Formula  Space group  Theory  Mean atomic volume [Å^3/atom]  expt.
GaAlIn2P3As  Pmm2  GGA-PBE  24  -
Si4Ge3Sn  Pm  GGA-PBEsol  23  -
Al4Sb3N  P-43m  LDA  23  -
ZrHf3N2  Amm2  rev-vdW-DF2  16  -
NiS  P42/mmc  GGA-PBEsol  15  NiS (R3m): volume = 14.02 Å³/atom (diffraction)
HgCdS2  R3m  PET-MAD-S 1.6 (machine-learned potential)  26  -
BiSbSeTe2  C2/m  PBE+D3(BJ)  31  -
HgCdSSe  R3m  Stillinger-Weber (force field)  26  -